Calculated properties

| crystal | symmetry | case | method | remark | result | experiment |
|---|---|---|---|---|---|---|
| monoclinic Al1 B1 In1 P3 | No. 8 | [010] axis strained uniaxially by +1.2% | DFT-PBEsol | - | V/N 18.5 A^3/atom | - |
| PdCu2 | Fd-3m | - | DFT-HSE06 | - | near-Fermi-level density of states (DOS, window half-width ≈ 0.2 eV) 0.241 states/eV per atom | - |
| tetragonal Nb2 Pt3 Ta1 | No. 123 | - | DFT-HSE06 | - | near-Fermi-level density of states (DOS, window half-width ≈ 0.2 eV) 0.431 states/eV per atom | - |
| tetragonal Ag2 Ru1 Sc3 | No. 123 | [001] axis strained uniaxially by +2% | DFT-r2SCAN | - | near-Fermi-level density of states (DOS, window half-width ≈ 0.2 eV) 0.652 states/eV per atom; energy relative to the unstrained structure 2.399 meV/atom; applied uniaxial stress (σ > 0 for tension) 1.715 GPa | - |
| tetragonal ordered Mg0.5Zn0.5Sr | No. 123 | - | DFT-r2SCAN | - | in-plane ρ_0 × λ (⊥ c) 16.18 10⁻¹⁶ Ω m²; c-axis resistivity scaling figure of merit (ρ_0λ) 16.30 10⁻¹⁶ Ω m² | - |
| BaAl2O4 | Ama2 | - | r²SCAN+D4 | - | V/N 14.7 A^3/atom | BaAl2O4 (P6322): volume 14.82 Å³/atom (diffraction) |
| orthorhombic Cd1 Pb2 S1 Se2 | No. 44 | - | DFT-r2SCAN | - | crystal density 7.537 g/cc; avg. NN distance r_NN 2.884 Å; lattice constant a 4.169 Å; lattice constant b 6.017 Å; cell parameter along the c axis 12.59 Å; mean Cd-site bond distance (CN = 6) 2.872 Å | - |
| FeB-type hafnium monosilicide | - | under biaxial strain of +0.5% in the (100) plane | MACE-MPA-0 (machine-learned potential) | - | V/N 17.1 A^3/atom | unstrained HfSi (Pnma): volume 16.97 Å³/atom (diffraction) |
| trigonal B2 Ga1 P2 Sb1 | No. 156 | - | DFT-PBEsol | without LO-TO splitting | maximum zone-center phonon frequency (no LO-TO splitting) 717 1/cm | - |
| tetragonal Ba4 Ge1 S5 | No. 79 | at a pressure of 2 GPa | DFT-PBEsol | - | V/N 28.5 A^3/atom | - |
| AgCuIn2S4 | I-42m | - | DFT-HSE06 | - | calculated minimum direct band gap 1.087 eV; m_h* (harmonic average over directions) 0.361 mₑ | - |
| monoclinic As6 Cd2 Ge3 Mg1 | No. 5 | - | DFT-r2SCAN | - | crystal density 5.056 g/cc; avg. NN distance r_NN 2.507 Å; lattice constant a 13.53 Å; lattice constant b 5.720 Å; cell parameter along the c axis 8.388 Å; angle β between the conventional lattice vectors a and c 112.0 ° | - |